Compound, Symmetry, System, Theory, Remark, Calculated smallest direct gap [eV], experiment
trigonal GaAlSb2, "P3m1, no. 156", biaxially strained by -3% in the (11-20) plane, PBE0, -, 1.094, -
monoclinic HfCl4, "P2/c, no. 13", under uniaxial strain of +2% in the [100] direction, GLLB-SC, -, 6.373, -
trigonal Ga3P2As, "P3m1, no. 156", under uniaxial strain of +2.25% in the [0001] direction, GW (G₀W₀@PBE), -, 2.136, -
ScGa2N3, P3m1, on the lattice of ScIn2N3, HSE06, -, 1.888, -
InP, P63mc, at 10 GPa, PBE0@PBE, -, 2.844, "InP (P63mc): band gap 1.42 eV (nanostructure, 300 K, photoluminescence)"
ZnGa6SiN8, Pm, at 9 GPa, PBE0@PBE, -, 4.159, -
PtSSe, -, sheet, PBE, -, 1.595, -
trigonal TiSiC2, "P3m1, no. 156", at the lattice parameters of HfSiC2, r2SCAN, -, 1.655, -
tetragonal BiScAl2O6, "I-42m, no. 121", P = 16 GPa, LDA, -, 2.494, -
rhombohedral InGaO3, "R32, no. 155", -, WC, -, 1.833, "InGaO3 (β-Ga2O3 type, C2/m): band gap 3.3 eV (approximate)"
alpha-Si3N4, "P31c, no. 159", under uniaxial strain of -1.5% in the [11-20] direction, GLLB-SC, -, 7.649, "unstrained Si3N4 (P31c): optical gap 5.6 eV (powder, diffuse reflectance edge)"
trigonal GeBi2Sb2Te7, "P3m1, no. 156", -, HSE06@PBE, "doubtful: the step to a band edge, which was taken from another method's bands, may not hold here", 0.464, -
rhombohedral MgZn4S3Se2, "R3m, no. 160", -, AM05, -, 1.661, -
rhombohedral InAlO3, "R32, no. 155", biaxially strained by -4.5% in the (0001) plane, HSE06@PBE, -, 4.885, -
rhombohedral Sc3GaO6, "R3, no. 146", -, WC, -, 4.306, -
rhombohedral MgCdS2, "R-3m, no. 166", -, WC, -, 1.518, -
orthorhombic LaLu2NbO7, "Cmcm, no. 63", -, HSE06@PBE, -, 5.036, -
bromellite (BeO), -, -, PBE+D3, -, 7.671, band gap 10.6 eV (wurtzite)
w-AlN, -, -, GW (G₀W₀@PBE), -, 5.763, "band gap 6.1 eV (wurtzite, 0 K)"
rhombohedral GeSe, R3m, -, PBEsol, -, 0.395, "GeSe (orthorhombic layered, Pnma): smallest direct gap 1.21 eV (300 K, photoreflectance)"
orthorhombic PbSrZr2O6, "Amm2, no. 38", at the lattice parameters of BaSrZr2O6, PBEsol, -, 3.563, -
Li2AgSb, F-43m, -, PBEsol0, -, 1.203, -
zinc-blende CdSe, F-43m, +2.25% shear strain between [001] and [110], GW (G₀W₀@PBE), -, 1.163, "unstrained CdSe (zincblende, F-43m): band gap 1.71 eV"
InGa3Al2N6, P-4m2, -1.5% biaxial strain in the (001) plane, HSE06@PBE, -, 2.504, -
orthorhombic SnGeSi4, "Imm2, no. 44", biaxially strained by +1.5% in the (001) plane, HSE06@PBE, -, 0.673, -
Li2GaAlO4, C2221, -, PBE, -, 3.837, -
trigonal In4Ga4SSe7, "P3m1, no. 156", biaxially strained by +1.5% in the (0001) plane, HSE06@PBE, -, 0.893, -
ZnSn3O4, -, nanosheet, HSE06@PBE, -, 3.512, -
trigonal Pb2SbBr, "P3m1, no. 156", biaxially strained by +0.75% in the (0001) plane, r2SCAN, -, 0.744, -
TiSiO4, P2, -, PBE, -, 4.032, -
rhombohedral Li2CdZnF6, "R3, no. 146", under uniaxial strain of +2.4% in the [11-20] direction, PBE, -, 3.937, -
ZrPtS4, P2/m, -1% biaxial strain in the (100) plane, GW (G₀W₀@PBEsol), -, 1.296, -